{"formula": "NbNiSi", "sg": "P4/nmm", "xc": "MACE-MPA-0 (machine-learned potential)", "V/N [Å³ per atom]": 13.8}
{"formula": "wurtzite cadmium(II) selenide", "case": "at 2 GPa", "xc": "Stillinger-Weber (force field)", "V/N [Å³ per atom]": 26.7, "measured": "CdSe (P63mc) at ambient pressure: volume = 28.05 Å³/atom (diffraction)"}
{"formula": "delafossite copper aluminum dioxide", "sg": "R3̄m", "case": "uniaxial strain ∥ [112̄0]: -0.8%", "xc": "r²SCAN+D4", "V/N [Å³ per atom]": 9.8, "measured": "unstrained CuAlO2 (R-3m): volume = 10.04 Å³/atom (diffraction)"}
{"formula": "YPO2F2", "sg": "P-4m2", "xc": "DFT (PBEsol)", "V/N [Å³ per atom]": 12.2}
{"formula": "YGaCO", "sg": "R3̄m", "xc": "r2SCAN meta-GGA", "V/N [Å³ per atom]": 13.7}
{"formula": "TaNi₅", "sg": "P6̄2m", "xc": "OFR2", "V/N [Å³ per atom]": 11.4}
{"formula": "ordered RbSe₀.₇₅S₀.₂₅", "sg": "P3m1", "xc": "MS2", "V/N [Å³ per atom]": 37.8}
{"formula": "Ca₂ZnAsSb", "sg": "Cmc2₁", "xc": "SevenNet-0 (machine-learned potential)", "V/N [Å³ per atom]": 26.4}
{"formula": "Hf₂Nb₂CN₂", "sg": "Imm2", "xc": "HISS", "V/N [Å³ per atom]": 12.6}
{"formula": "YAuSn", "sg": "P63mc", "xc": "HISS+SOC", "V/N [Å³ per atom]": 23.1, "measured": "volume = 22.87 Å³/atom (diffraction)"}
{"formula": "Ni₆SiAs", "sg": "P4/mmm", "xc": "HISS", "V/N [Å³ per atom]": 10.5}
{"formula": "Cr₆S", "sg": "P3̄1m", "xc": "DFT (PBEsol)", "V/N [Å³ per atom]": 11.9}
{"formula": "Pd₄AuIn", "sg": "C2/m", "case": "at 12 GPa", "xc": "r²SCAN+SOC", "V/N [Å³ per atom]": 15.0}
{"formula": "mercuric cyanamide (HgCN₂)", "sg": "R3̄m", "xc": "HSE06 hybrid DFT", "V/N [Å³ per atom]": 14.2, "measured": "HgCN2 (P21/c): volume = 15.25 Å³/atom (diffraction)"}
{"formula": "YAu₃Ge", "sg": "P4mm", "xc": "DFT (PBEsol)", "V/N [Å³ per atom]": 19.7}
{"formula": "Cu2AlGaO4", "sg": "P-6m2", "case": "2 + 2 superlattice", "xc": "DFT (PBEsol)", "V/N [Å³ per atom]": 10.4}
{"formula": "copper selenophosphate (Cu₃PSe₄)", "sg": "P4̄3m", "xc": "PET-MAD-S 1.6 (machine-learned potential)", "V/N [Å³ per atom]": 20.5, "measured": "Cu3PSe4 (Pmn21): volume = 20.45 Å³/atom (diffraction)"}
{"formula": "Ga₃Al₂N₃P₂", "sg": "R3m", "xc": "r2SCAN meta-GGA", "V/N [Å³ per atom]": 14.4}
{"formula": "CsLaSe₂", "sg": "R3̄m", "xc": "DFT (PBEsol)", "V/N [Å³ per atom]": 34.9}
{"formula": "ScTi₇", "sg": "P6̄m2", "xc": "r2SCAN meta-GGA", "V/N [Å³ per atom]": 18.0}
{"formula": "HfPtNi₂", "sg": "P4/mmm", "xc": "HSE06 hybrid DFT", "V/N [Å³ per atom]": 13.8}
{"formula": "B₂PAs", "sg": "I4̄2d", "case": "uniaxial strain ∥ [110]: -4.5%", "xc": "r²SCAN+D3(BJ)", "V/N [Å³ per atom]": 12.0}
{"formula": "PtIr₂Cu₃", "sg": "P6̄m2", "case": "(0001) in-plane biaxial strain of +0.75%", "xc": "HSE03", "V/N [Å³ per atom]": 13.6}
{"formula": "RbCsTe", "sg": "P4/nmm", "xc": "SevenNet-0 (machine-learned potential)", "V/N [Å³ per atom]": 53.9}